DFT results

Formula; Symmetry; Case; Method; Remark; Result; experiment
ZnGdAsO; P4/nmm, no. 129; -; LDA; -; largest single-site spin moment (m_max) 6.856 μB; -
TiMnO3; R3c; at 2.5 GPa; PBEsol; -; largest single-site spin moment (m_max) 4.039 μB; TiMnO3 (R3c) at ambient pressure: ordered moment = 3.9 μB (for Mn, 2 K, neutron diffraction)
Sr4TiRuO8; Cmmm; -; LAK; -; largest single-site spin moment (m_max) 1.514 μB; -
MnAg₂MgO₄; P2/m, no. 10; -2.25% biaxial strain in (001), no Poisson relaxation; HSE06; -; "largest single-site spin moment (m_max) 2.757 μB; energy difference ΔE with respect to the unstrained lattice 11.68 meV/atom; average in-plane stress (tensile positive) -7.407 GPa"; -
CuS₂C₂O₆F₆; P-1, no. 2; uniaxial [010] strain of -1.5%, laterally clamped; HLE16; -; largest single-site spin moment (m_max) 0.565 μB; -
H₄CrO₂Cl₂; C2/m, no. 12; spin-parallel state; OFR2; doubtful: the cell isn't fully relaxed; largest single-site spin moment (m_max) 3.673 μB; -
SnIn₂FeO₆; R-3, no. 148; alternating spin-up and spin-down (10-10) planes; HISS; -; largest single-site spin moment (m_max) 3.563 μB; -
V₂MgO₅; Cmcm, no. 63; -; vdW-DF-cx; -; largest single-site spin moment (m_max) 0.990 μB; -